Simulation summary

As measured, unstrained Sr2InTaO6 (C2/m) has a volume of 13.61 Å³/atom (diffraction).
Task: estimate the PET-OMat-S+D3(BJ) (machine-learned potential) result for monoclinic Sr₂InTaO₆ (strontium indium tantalum oxide) (space group C2/m, no. 12) ((100) biaxial strain, ε = +2%).
Answer: average volume per atom 13.9 Å³/atom

Task: estimate the GGA-PBE result for HfTiSi2 (space group Pmc21) (+1.5% biaxial strain in the (001) plane).
Answer: d_max from Ti to its first coordination shell 2.804 Å and (001) out-of-plane strain -1.259 %

Q: What does ADP (force field) give for alpha-Zr (space group P63/mmc) (-3.6% biaxial strain in the (0001) plane, other dimensions held)?
A: The lowest zone-center optical phonon frequency (negative if imaginary) is 83.07 1/cm.

Task: estimate the optB86b-vdW result for delta3-MoN (uniaxial [11̄00] strain of -3%) (remark: doubtful: the cells may differ in a second way, such as a distortion that only some of them made, so their differences needn't come from the stated change).
Answer: density of states within about 0.4 eV of the Fermi energy 0.421 states/eV per atom